{"formula": "EuF₂", "sg": "#225", "expt.": "shear modulus = 30.81 GPa (fluorite, 300 K, Hill average, ultrasonic pulse), Poisson's ratio = 0.294 (fluorite, single crystal, 300 K, Hill average of single-crystal constants, ultrasonic pulse), C11 = 121.6 GPa (fluorite, single crystal, 77 K, ultrasonic), C12 = 43.4 GPa (fluorite, single crystal, 300 K, ultrasonic)", "xc": "LDA", "isotropic shear modulus [GPa]": 33.8, "isotropic Young's modulus [GPa]": 90.3, "isotropic Poisson's ratio": 0.333, "elastic constant C11 [GPa]": 136, "elastic constant C12 [GPa]": 67.7, "elastic constant C13 [GPa]": 67.7}
{"formula": "CsCl-type HfRu", "xc": "LDA", "net moment [μB/atom]": 0.00}
{"formula": "BaZnF4", "sg": "Cmc21", "xc": "HSE", "static permittivity": 13.1}
{"formula": "BaPd(IO3)4", "sg": "P1", "expt.": "volume = 16.60 Å³/atom (293 K, diffraction)", "xc": "r2SCAN+rVV10", "volume [Å³/atom]": 16.0}
{"formula": "dioptase (CuSiO₃·H₂O)", "xc": "optB88-vdW", "elastic constant C33 [GPa]": 158, "elastic constant C44 [GPa]": 39.0, "elastic constant C66 [GPa]": 38.5}
{"formula": "spinel ZnCo₂O₄", "xc": "revPBE+D3", "volume [Å³/atom]": 9.5}
{"formula": "LiCa₃OsO₆", "sg": "#167", "expt.": "ordered moment = 2.2 μB (for Os, neutron powder diffraction)", "xc": "PBE+D3", "spin moment of Os [μB]": 1.21}
{"formula": "carlinite (Tl₂S)", "expt.": "Tl2S (anti-CdI2 type): formation enthalpy = -0.335 eV/atom", "xc": "RPBE", "energy of formation [eV/atom]": -0.40}
{"formula": "chalcopyrite CdSnP₂", "sg": "#122", "xc": "MS2", "volume [Å³/atom]": 25.7}
{"formula": "Zn₃As₂", "sg": "#137", "expt.": "formation enthalpy = -136 kJ/mol", "xc": "revPBE+D3", "energy of formation [eV/atom]": -0.02}
{"formula": "Co3Sn2S2", "sg": "R-3m", "expt.": "volume = 15.54 Å³/atom (diffraction)", "xc": "vdW-DF2", "volume [Å³/atom]": 17.8}
{"formula": "wurtz-stannite AgCd₂GaS₄", "case": "r2SCAN-optimized structure", "expt.": "band gap = 2.28 eV (single crystal, 297 K, optical absorption edge)", "xc": "DD-RSH-CAM with spin-orbit coupling", "computed least direct gap [eV]": 2.81}